DFT results

We ran PBE+D3(BJ) on ordered W₀.₂₅Mo₀.₇₅S₂ in Pmm2 (-3% biaxial strain in the (010) plane) and found that its V/N is 16.5 Å^3/atom.

We ran DFT-PBE on Cu₂CdSnO₄ in P4mm (remark: doubtful) and found that its maximum spin magnetic moment on a single atom is 0.091 Bohr magnetons.

We ran MS2 on lutetium disilicate (Lu₂Si₂O₇) in Fd3̄m (-0.5% uniaxial strain along [110]) and found that its calculated min. direct gap is 5.598 eV. Measurements on unstrained Lu2Si2O7 (C2/m) find an optical gap of 7.15 eV (10 K, exciton peak in synchrotron VUV luminescence excitation).

When ordered Mg₀.₂₅Zn₀.₇₅S₀.₅Se₀.₅ in Pm (+1.2% shear strain between [001] and [100]) is calculated with HSE06+D3(BJ), the calculated band gap is 2.71 eV.